First-principles data

| crystal | space group | functional | remark | result | experiment |
|---|---|---|---|---|---|
| Ni4V2O9 | P-3c1, No. 165 | r²SCAN+U | - | largest atomic magnetic moment 1.66 μB; volume magnetization μ_0M 0.00 T; energy of the lowest non-ferromagnetic order relative to the ferromagnetic state -9 meV per magnetic atom | - |
| TiTaO4 | Cmm2, No. 35 | DFT (r2SCAN) | the magnetic order is undecided | largest atomic magnetic moment 0.53 μB; volume magnetization μ_0M 0.10 T; absolute spin polarisation at the Fermi level 78 %; energy of the lowest non-ferromagnetic order relative to the ferromagnetic state 0.0 meV per magnetic atom | - |
| ZnCoS2 | P-4m2, No. 115 | DFT (r2SCAN) | - | largest atomic magnetic moment 2.25 μB; volume magnetization μ_0M 0.00 T; energy of the lowest non-ferromagnetic order relative to the ferromagnetic state -158 meV per magnetic atom | - |
| Ni2V2O7 | C2/m, No. 12 | r²SCAN+U | - | largest atomic magnetic moment 1.70 μB; volume magnetization μ_0M 0.00 T; energy of the lowest non-ferromagnetic order relative to the ferromagnetic state -1 meV per magnetic atom | - |
| La12TiV13O42 | P1, No. 1 | DFT (r2SCAN) | the magnetic order is undecided | largest atomic magnetic moment 1.28 μB; volume magnetization μ_0M 0.01 T; energy of the lowest non-ferromagnetic order relative to the ferromagnetic state -19 meV per magnetic atom | - |
| ε-Mn4N | - | DFT (r2SCAN) | - | largest atomic magnetic moment 4.25 μB; volume magnetization μ_0M 1.08 T; absolute spin polarisation at the Fermi level 19 %; energy of the lowest non-ferromagnetic order relative to the ferromagnetic state -172 meV per magnetic atom | ordered moment = 3.7 μB (for Mn, 300 K, corner Mn site, neutron diffraction), saturation magnetisation = 0.23 T (cubic, 298 K) |
| Ti3Rh5B2 | P4/mbm | DFT (r2SCAN) | the magnetic order is undecided | largest atomic magnetic moment 0.31 μB; volume magnetization μ_0M 0.00 T; absolute spin polarisation at the Fermi level 0.00 %; energy of the lowest non-ferromagnetic order relative to the ferromagnetic state -8.2 meV per magnetic atom | - |
| LiSm9Ir4O24 | I41 | DFT (r2SCAN) | 4f moments left out | largest atomic magnetic moment 0.78 μB; volume magnetization μ_0M 0.00 T; energy of the lowest non-ferromagnetic order relative to the ferromagnetic state -14 meV per magnetic atom | - |
| CaFeO3 | P21/m | DFT (r2SCAN) | - | largest atomic magnetic moment 2.95 μB; volume magnetization μ_0M 0.00 T; energy of the lowest non-ferromagnetic order relative to the ferromagnetic state -102 meV per magnetic atom | CaFeO3 (Pnma): ordered moment = 3.5 μB (for Fe, the larger of two Fe moments, in a spiral model, at 15 K, by neutron diffraction, on a powder) |
| V4O9 | Pnma, No. 62 | DFT (r2SCAN) | - | largest atomic magnetic moment 0.59 μB; volume magnetization μ_0M 0.16 T; absolute spin polarisation at the Fermi level 100 %; energy of the lowest non-ferromagnetic order relative to the ferromagnetic state 4 meV per magnetic atom | - |
| MgMnSe2 | P-4m2, No. 115 | DFT (r2SCAN) | - | largest atomic magnetic moment 4.28 μB; volume magnetization μ_0M 0.00 T; energy of the lowest non-ferromagnetic order relative to the ferromagnetic state -75 meV per magnetic atom | - |
| CaCo2Zn2 | I4/mmm, No. 139 | DFT (r2SCAN) | - | largest atomic magnetic moment 1.60 μB; volume magnetization μ_0M 0.00 T; absolute spin polarisation at the Fermi level 0.00 %; energy of the lowest non-ferromagnetic order relative to the ferromagnetic state -8 meV per magnetic atom | - |
| La4O | Pm-3m, No. 221 | r²SCAN+rVV10 | - | largest atomic magnetic moment 0.08 μB; volume magnetization μ_0M 0.03 T; absolute spin polarisation at the Fermi level 7 % | - |
| Mn3TaO8 | Cmmm, No. 65 | hybrid DFT (HSE06) | - | largest atomic magnetic moment 3.26 μB; volume magnetization μ_0M 0.00 T; energy of the lowest non-ferromagnetic order relative to the ferromagnetic state -7 meV per magnetic atom | - |
| Rb3LaMo2O8 | P21, No. 4 | r²SCAN+U | the magnetic order is undecided | largest atomic magnetic moment 0.41 μB; volume magnetization μ_0M 0.05 T; energy of the lowest non-ferromagnetic order relative to the ferromagnetic state -2.8 meV per magnetic atom | - |
| Ti3Ta2V4WO20 | Cm, No. 8 | r²SCAN+U | - | largest atomic magnetic moment 1.46 μB; volume magnetization μ_0M 0.00 T; energy of the lowest non-ferromagnetic order relative to the ferromagnetic state -7 meV per magnetic atom | - |